Q: What does HSE06 hybrid DFT give for trigonal Ba2 Rh1 Se6 Ta1 [P-3m1]?
A: The calculated E_gap is 0.97 eV.

Q: What does r2SCAN meta-GGA give for orthorhombic Ca2 Fe1 N2 [Ibam]?
A: The calculated E_gap is 0.54 eV.

Q: What does r2SCAN+U give for tetragonal F6 Re1 V1 [P4/mmm]?
A: The calculated E_gap is 0.59 eV.

Measurements on LaScO3 (Pnma) find a band gap of 6.0 eV (onset of optical conductivity).
Q: What does r2SCAN+U give for orthorhombic lanthanum scandate [Pnma]?
A: The calculated E_gap is 4.50 eV.

Task: estimate the r2SCAN meta-GGA result for orthorhombic B4 Cr1 Gd1 [Cmmm].
Answer: calculated E_gap 0.00 eV

Q: What does HSE06 hybrid DFT give for cubic K1 O1 Rb1 [P-43m]?
A: The calculated E_gap is 2.88 eV.

Task: estimate the HSE06 hybrid DFT result for rhombohedral Cd1 Te2 Tl2 [R-3m].
Answer: calculated E_gap 0.00 eV

Task: estimate the r2SCAN meta-GGA result for Li3BS3 [R3m].
Answer: calculated E_gap 2.83 eV

Task: estimate the r2SCAN meta-GGA result for tetragonal lithium molybdate [I-42d].
Answer: calculated E_gap 4.58 eV

Q: What does HSE06 hybrid DFT give for rhombohedral Au3 S4 Ta1 [R3]?
A: The calculated E_gap is 1.05 eV.

Q: What does DFT (PBE) give for BaAg2 [Fd-3m]?
A: The calculated E_gap is 0.00 eV.

Experiment gives AlPO4 (phase not stated) an optical gap of 8.1 eV.
Q: What does HSE06 hybrid DFT give for monoclinic aluminum phosphate [C2]?
A: The calculated E_gap is 7.46 eV.

Task: estimate the HSE06 hybrid DFT result for monoclinic B1 N5 Sr2 [C2/m].
Answer: calculated E_gap 3.57 eV

Task: estimate the DD-r2SCANH with spin-orbit coupling result for hexagonal Cu3 S2 Tl1 [P63/mmc].
Answer: calculated E_gap 2.31 eV

Task: estimate the HSE06 hybrid DFT result for FeOF [Pmmn].
Answer: calculated E_gap 3.48 eV

When Ba1 Ge1 Li2 S4 (I-42m) is measured, the band gap is 3.66 eV (powder).
Task: estimate the TASK result for tetragonal Ba1 Ge1 Li2 S4 [I-42m].
Answer: calculated E_gap 3.33 eV

Task: estimate the HSE06 hybrid DFT result for hexagonal Li1 N2 Tc1 [P63/mmc].
Answer: calculated E_gap 0.70 eV

Task: estimate the HSEsol result for RbLiAl2Se4 [Pma2].
Answer: calculated E_gap 3.09 eV

Q: What does HSE06 hybrid DFT give for tetragonal barium iodide [P4/nmm]?
A: The calculated E_gap is 3.45 eV.

Q: What does HSE06 hybrid DFT give for trigonal Na1 Rh1 S2 [P-3m1]?
A: The calculated E_gap is 2.13 eV.

When PbF2 (Fm-3m) is measured, the band gap is 5.84 eV (298 K, reflectance).
Task: estimate the r2SCAN meta-GGA result for hexagonal lead fluoride [P-62c].
Answer: calculated E_gap 4.44 eV

Q: What does HSE06 hybrid DFT give for orthorhombic La2 N2 O1 Sr1 [Immm]?
A: The calculated E_gap is 1.61 eV.

Task: estimate the HSE06 hybrid DFT result for orthorhombic Cs1 Cu1 Hg2 Se3 [Ama2].
Answer: calculated E_gap 0.00 eV

Q: What does PBE0 give for otavite (cadmium carbonate) [R-3c]?
A: The calculated E_gap is 5.43 eV.

Q: What does r2SCAN meta-GGA give for tetragonal Al8 Li1 Mn4 [I4/mmm]?
A: The calculated E_gap is 0.00 eV.

Q: What does r2SCAN+rVV10 give for BaTcBr6 [R-3m]?
A: The calculated E_gap is 1.43 eV.

Q: What does r2SCAN+U give for orthorhombic Fe1 Mn1 O4 V1 [Imma]?
A: The calculated E_gap is 0.87 eV.

In the lab, Mg2CoH5 (P4/nmm) shows a band gap of 2.0 eV (empty Mg p-states to valence band edge, X-ray absorption and emission).
Q: What does HSE06 hybrid DFT give for tetragonal magnesium cobalt hydride?
A: The calculated E_gap is 1.32 eV.

Q: What does HSE06 hybrid DFT give for tetragonal Mn2 Rb1 Sb1 Te1 [I4mm]?
A: The calculated E_gap is 1.46 eV.

Task: estimate the HSE06 hybrid DFT result for monoclinic Ag1 Cu4 Lu1 S4 [Pc].
Answer: calculated E_gap 2.10 eV

Task: estimate the r2SCAN+rVV10 result for orthorhombic Au3 Cs1 Li2 S3 [Pmma].
Answer: calculated E_gap 1.78 eV

Task: estimate the DFT (PBE) result for orthorhombic Cl1 Hg2 I1 Na2 O2 [Pmma].
Answer: calculated E_gap 1.65 eV